DFT results

According to r2SCANh, Hg1 Pb2 S5 Sn2 in Cm, no. 8 has a calculated band gap of 1.2 eV.
According to LDA, Mg1 Pt6 Sn1 in P4/mmm, no. 123 has a calculated band gap of 0.0 eV.
According to vdW-DF, Cu1 Ga2 Li1 Se4 in I-4, no. 82 (-0.75% uniaxial strain along [110]) has an atomic volume of 25 A^3/atom.
At the HSE06 level, Ba1 La1 in P-6m2, no. 187 (on the lattice of BaSr) shows a calculated band gap of 0.0 eV.
According to r2SCANh, C1 O2 in P4_2/mnm, no. 136 (at 2 GPa) has a calculated band gap of 8.1 eV.
At the PBEsol level, Cs1 I2 N6 Rb3 in P4, no. 75 shows a calculated band gap of 4.1 eV.
According to SCAN, A15 V3Pb has a formation energy per atom of 0.1 eV/atom.
According to r2SCAN, Au1 Si1 Sn2 Sr1 in I4mm, no. 107 has a min. optical phonon freq. at Γ (imag. as negative) of 64.44 cm^-1.
According to HSE06+D3, 3R-WS2 in R3m (+2.25% shear strain between [11-20] and [0001]) (remark: without LO-TO splitting) has a highest-frequency Γ mode without LO–TO splitting of 457 cm^-1. Experiment gives unstrained WS2 (P63/mmc) a highest zone-centre phonon of 438.3 cm⁻¹ (powder, 300 K, infrared reflectance).
At the GFN1-xTB (tight binding) level, Al1 B4 N5 in I-4m2, no. 119 (-2.25% biaxial strain in the (001) plane, other dimensions held) shows an elastic strain energy of 16.92 meV per atom and an average of the two in-plane principal stresses (tension taken as positive) of -18.32 GPa.
According to r2SCAN, S3 Sc2 in C2/m, no. 12 (-2.25% uniaxial strain along [010]) has an elastic strain energy of 4.191 meV per atom and a σ_uniaxial (tensile > 0) of -2.826 GPa.
At the r2SCAN level, Au2 S1 Se3 Si1 Sr1 in P1, no. 1 (on the lattice of SrAg2SiSSe3) shows an average nearest-neighbour interatomic distance of 2.403 Å and a mean Au-site bond distance (CN = 5) of 2.733 Å.